At the r²SCAN+U+rVV10 level, O7 Si2 Ti2 [C2/m] shows an atomic volume of 11.0 Å³ per atom.
At the vdW-DF-cx level, Te5 Tm1 [Cmcm] shows an atomic volume of 33.9 Å³ per atom.
According to r²SCAN+rVV10, As3 Ge2 Sn1 [C2/m] has an atomic volume of 25.1 Å³ per atom.
At the r2SCAN level, L12 LaPd3 [Pm-3m] shows an atomic volume of 18.6 Å³ per atom. In the lab, it shows a volume of 18.89 Å³/atom (diffraction).
According to r²SCAN+rVV10, Cu1 Te2 Y1 [P2/m] has an atomic volume of 27.5 Å³ per atom.
According to r2SCAN, CsCl-type LiAg [Pm-3m] has an atomic volume of 15.6 Å³ per atom. When it is measured, the volume is 15.90 Å³/atom (diffraction).
At the r2SCAN level, Ge1 Mn1 Ta1 [P6̄2m] shows an atomic volume of 15.0 Å³ per atom.
According to r²SCANh, RaTi6O13 [P-1] has an atomic volume of 11.6 Å³ per atom.
At the r2SCAN level, B2 Er2 Li2 O10 Te1 [P2₁/c] shows an atomic volume of 11.1 Å³ per atom.
At the r2SCAN level, Hf2ZrGe2 [P4/mbm] shows an atomic volume of 19.0 Å³ per atom.
At the r²SCAN+rVV10 level, antifluorite K₂Te shows an atomic volume of 44.6 Å³ per atom. In the lab, it shows a volume of 45.15 Å³/atom (diffraction).
According to r²SCAN+U, Mn1 O10 Pa4 [I4/m] has an atomic volume of 13.0 Å³ per atom.
According to PBEsol, Ca1 Ge3 La1 [Fmmm] has an atomic volume of 24.9 Å³ per atom.
According to r2SCAN, Bi1 Ca2 F1 [P4/nmm] has an atomic volume of 28.8 Å³ per atom.
According to r2SCAN, Lu2 O5 Zr1 [C2/c] has an atomic volume of 13.8 Å³ per atom.
According to r2SCAN, Hf1 O4 Zn2 [C2/m] has an atomic volume of 12.7 Å³ per atom.
At the revTPSS level, B1 Fe1 La1 [I4/mmm] shows an atomic volume of 17.8 Å³ per atom.
At the r2SCAN level, Ga1 O3 Si1 [I4₁/a] shows an atomic volume of 15.7 Å³ per atom.
At the r2SCAN level, Ba2 O6 Sb1 Yb1 [Fm3̄m] shows an atomic volume of 14.7 Å³ per atom. As measured, it has a volume of 14.65 Å³/atom (diffraction).
According to PBEsol, Cu2ZrIn [Fm-3m] has an atomic volume of 15.9 Å³ per atom. In experiments on Cu2ZrIn (Fm-3m), the volume is 16.15 Å³/atom (diffraction).
At the r²SCAN+rVV10 level, La5 Te7 [C2/m] shows an atomic volume of 36.5 Å³ per atom.
At the r2SCAN level, BaZrN2 [P4/nmm] shows an atomic volume of 18.3 Å³ per atom.
According to r²SCAN+rVV10, TlGaTe2 [I4/mcm] has an atomic volume of 30.6 Å³ per atom. Measurements on TlGaTe2 (I4/mcm) find a volume of 30.48 Å³/atom (diffraction).
At the r2SCAN level, Ba1 Ce1 O6 Sr1 Zr1 [P1̄] shows an atomic volume of 15.5 Å³ per atom.
According to r2SCAN, K2Zn3SiAs4 [C222] has an atomic volume of 23.3 Å³ per atom.
According to rev-vdW-DF2, Bi2OTe2 [P4/nmm] has an atomic volume of 28.5 Å³ per atom.
At the r²SCAN+U level, α-FeSO₄ shows an atomic volume of 11.6 Å³ per atom. Measurements on FeSO4 (Pnma) find a volume of 11.81 Å³/atom (293 K, diffraction).
According to r2SCAN, Cu1 Gd1 Li1 Te4 [Pmm2] has an atomic volume of 28.2 Å³ per atom.
At the r2SCAN level, Co3 O6 Pt1 [P2/m] shows an atomic volume of 9.8 Å³ per atom.
At the r²SCAN+rVV10 level, Ba2 Cu1 Ge1 Si2 [Fmmm] shows an atomic volume of 25.4 Å³ per atom.
According to r²SCANh, perovskite LaYO₃ has an atomic volume of 15.2 Å³ per atom.
At the r2SCAN level, Li2PdO3 [C2/m] shows an atomic volume of 9.0 Å³ per atom.